DFT results

crystal	space group	case	method	remark	result	experiment
tetragonal C12H36Br2P4Tc	I-42m	at p = 1 GPa	rVV10	-	cell length a 9.212 Å; unit cell dimension c 11.67 Å; calculated density 1.885 g cm⁻³; ⟨d_NN⟩ 1.230 Å; d_min(H–first shell) 1.092 Å; maximum distance from H to its first-shell neighbors 1.099 Å	C12H36Br2P4Tc (I-42m) at ambient pressure: a = 9.477, c = 12.123 Å (150 K, X-ray diffraction)
orthorhombic CoNi	Pnma	-	DFT (r2SCAN)	-	enthalpy of formation 0.0 eV/atom	-
hexagonal neptunium triiodide (NpI3)	P63/m	-	DFT-LDA	not the ground state	largest atomic spin magnetic moment 3.850 Bohr magnetons	-
Ti3Cu4	I4/mmm	-	DFT (PBEsol)	-	DOS within ~0.2 eV of E_F 0.534 states/eV per atom; spin polarization around the Fermi energy 2.11 %; largest atomic spin magnetic moment 0.256 Bohr magnetons	ordered moment 0.17 μB (single crystal, for Ti, 5 K, single-crystal neutron diffraction)
orthorhombic MoRu2Si3Zr3	Amm2	-	DFT (r2SCAN)	-	cell length a 3.500 Å; b 11.88 Å; unit cell dimension c 6.968 Å; calculated density 7.519 g cm⁻³; ⟨d_NN⟩ 2.580 Å; d_min(Si–first shell) 2.438 Å	-
monoclinic Co8Ir2Ni	C2/m	-	PET-OMat-S (machine-learned potential)	-	enthalpy of formation 0.0 eV/atom	-
monoclinic La6O6PSb	Cm	-	hybrid DFT (HSE06)	-	cell length a 13.76 Å; b 4.019 Å; unit cell dimension c 12.29 Å; calculated density 6.020 g cm⁻³; ⟨d_NN⟩ 2.471 Å; conventional unit cell angle β 118.6 °	-
hexagonal AlC2RuZr4	P-6m2	-	PET-MAD-S 1.6 (machine-learned potential)	-	compression modulus 139 GPa	-